{"formula": "gallium(III) antimonide (GaSb)", "case": "slab model of the (110) surface, ~11 Å thick, outermost Sb replaced by Bi", "xc": "DFT-PBE", "calculated Eg [eV]": 0.30}
{"formula": "HfRu", "case": "slab model of the (110) surface, ~11 Å thick, outermost Hf replaced by Be", "xc": "PBEsol+SOC", "calculated Eg [eV]": 0.00}
{"formula": "CdTe2Zn", "sg": "P-4m2, tetragonal", "xc": "r2SCAN0", "calculated Eg [eV]": 2.86}
{"formula": "MnNiTe2", "sg": "P-3m1, trigonal", "case": "(10-10) slab, 10.4 Å thick", "xc": "DFT-PBEsol", "calculated Eg [eV]": 0.00}
{"formula": "NaN3", "sg": "C2/m", "case": "(100) surface, 17.7 Å film", "xc": "r2SCAN+D3(BJ)", "calculated Eg [eV]": 4.50}
{"formula": "2H β-gallium monoselenide", "case": "2D sheet, 1L", "xc": "HSE06@PBE", "calculated Eg [eV]": 2.85, "measured": "GaSe (P63/mmc): band gap = 2.3 eV (film, 3 layers, 77 K, scanning tunnelling spectroscopy)"}
{"formula": "ScGa3O6", "sg": "P1", "xc": "HSE03", "calculated Eg [eV]": 3.96}
{"formula": "C2GaPbY6", "sg": "P4/mmm, tetragonal", "xc": "TPSS", "calculated Eg [eV]": 0.00}
{"formula": "antimony oxysulfide (Sb2OS2)", "sg": "C2/m, monoclinic", "xc": "optB88-vdW", "calculated Eg [eV]": 1.18}
{"formula": "BeP2Sn", "case": "slab model of the (110) surface, ≈10-Å-thick layer, indices in the ordered crystal's lattice basis", "xc": "HSE06@PBE", "calculated Eg [eV]": 1.05}
{"formula": "Sn3SiO8", "sg": "C2", "xc": "HSE06@PBE", "calculated Eg [eV]": 3.09}
{"formula": "AlGaN2Sc3Ta3", "sg": "Amm2, orthorhombic", "xc": "rSCAN", "calculated Eg [eV]": 0.00}